DFT results

Q: What does PBE+D3(BJ) give for a free-standing 2D crystal of ordered Ge0.5Si0.5P [Cm] (layer count 1)?
A: The E_f is 0.01 eV per atom.

Q: What does r2SCAN give for ordered Hf0.25Zr0.25Ti0.5O2 [P1] (remark: doubtful: it includes the strain energy of another functional's geometry)?
A: The enthalpy of mixing ΔH_mix from the P21 end members HfTiO4 and ZrTiO4 is 0.492 meV/atom.

Task: estimate the HSE06 result for the LiSbTe2 (10-10) surface [P-3m1] (t_film = 11.1 Å).
Answer: calculated minimum direct band gap 1.388 eV

As measured, bulk In0.5Ga0.5As (alloy, F-43m) has a band gap of 0.81 eV.
Q: What does PBE give for the ordered In0.5Ga0.5As (100) surface [Pmn21] (t_film = 4.2 Å)?
A: The calculated minimum direct band gap is 1.672 eV.

Experimentally, PbS (Fm-3m) has an electron affinity of 4.6 eV (300 K).
Task: estimate the r2SCAN result for the rocksalt PbS (110) surface (t_film = 8.5 Å).
Answer: E_vac − E_CBM 3.16 eV

Task: estimate the PBEsol result for the Cd2NF (11-20) surface [R-3m] (t_film = 3.5 Å).
Answer: surface formation energy 0.89 J m-2

Task: estimate the revPBE result for the ordered Hg0.5Zn0.5Se (11-20) surface [P3m1] (t_film = 4.1 Å).
Answer: calculated minimum direct band gap 2.251 eV

Task: estimate the PBEsol result for the ordered In0.4Ga0.6P0.2As0.8 (11-20) surface [R3m] (t_film = 4.1 Å).
Answer: E_vac − E_CBM 3.69 eV

Q: What does LDA give for the TiSi (100) surface [Cmmm] (t_film = 5.4 Å) (remark: doubtful: it includes the strain energy of another functional's geometry)?
A: The surface formation energy is 2.04 J m-2.

Task: estimate the r2SCAN+D3(BJ) result for the ordered Sc0.25In0.25Al0.5N (11-20) surface [P3m1] (t_film = 5.0 Å).
Answer: ionization potential (IP) 4.86 eV

Q: What does vdW-DF2 give for a sheet of PbO [Pmn21] (2 layers)?
A: The ionization potential (IP) is 4.61 eV.

In experiments on SnO2 (P42/mnm), the electron affinity is 4.8 eV.
Q: What does PBE0@PBE give for the (001) surface plane of cassiterite (SnO2) (t_film = 4.8 Å)?
A: The E_vac − E_CBM is 5.22 eV.

Q: What does PBE+D3 give for BiSbSe2Te [R3m] (remark: doubtful: it includes the strain energy of another functional's geometry)?
A: The E_f is -0.25 eV per atom.

Q: What does PBEsol give for substitutional Cu on the Zn site in YPtZn [I4mm] (with 11.1% copper)?
A: The mean density of states in a window of roughly ±0.4 eV centred on EF is 0.396 states/eV per atom.

Task: estimate the PBE result for a (001)-oriented slab of ordered Sn0.5Ge0.5O2 (~8 Å slab cut parallel to {101} of the tetragonal parent structure, with S occupying the outermost O sites).
Answer: ionization potential (IP) 6.22 eV

Q: What does PBEsol give for the AuCuSn2 (10-10) surface [P-3m1] (t_film = 7.3 Å)?
A: The average nearest-neighbor distance is 2.628 Å, the separation of the film's two opposite outermost atomic planes is 5.612 Å and the separation of the closest pair of atoms is 2.611 Å.

Task: estimate the PBEsol result for the ordered In0.4Ga0.6As (11-20) surface [R3m] (t_film = 8.2 Å).
Answer: ionization potential (IP) 4.96 eV

Q: What does LDA give for a sheet of SiGe3H (with Br for the outermost H)?
A: The E_vac − E_CBM is 5.44 eV.

When Tl4V2O7 (P-3m1) is measured, a = 5.939, c = 7.732 Å (293 K, diffraction). When Tl4V2O7 (phase not stated) is measured, the density is 8.21 g/cm³ (292 K).
Task: estimate the PBE result for Tl4V2O7 [P-3m1].
Answer: lattice constant a 6.076 Å, c 7.914 Å, density ρ 6.770 g/cm³, average nearest-neighbor distance 2.019 Å and separation of the closest pair of atoms 1.704 Å

As measured, SrHfO3 (Pnma) has a band gap of 6.1 eV (film, spectroscopic ellipsometry).
Q: What does r2SCAN give for the orthorhombic SrHfO3 (100) surface [Pnma] (t_film = 5.8 Å)?
A: The calculated minimum direct band gap is 3.748 eV.

Task: estimate the SevenNet-0 (machine-learned potential) result for ordered PtGe0.5Si0.5 [Pmn21].
Answer: Voigt–Reuss–Hill shear modulus 17.90 GPa and modulus of elasticity (Hill average) 51.44 GPa

Q: What does LDA give for a (0001) film of NbSi2 (about 13 Å thick)?
A: The WF is 4.31 eV.

Task: estimate the PBE+D3(BJ) result for a neutral Cl-on-Mo antisite (site 2 of 6) in Li2Mo6P3Cl3 [Pm] (28-atom cell, from the pure elements).
Answer: defect formation energy 1.39 eV

Q: What does PBEsol give for a neutral Sc interstitial in ScIn2Al3N6 [P3m1] (36-site supercell)?
A: The maximum host-atom displacement Δr_max is 0.790 Å.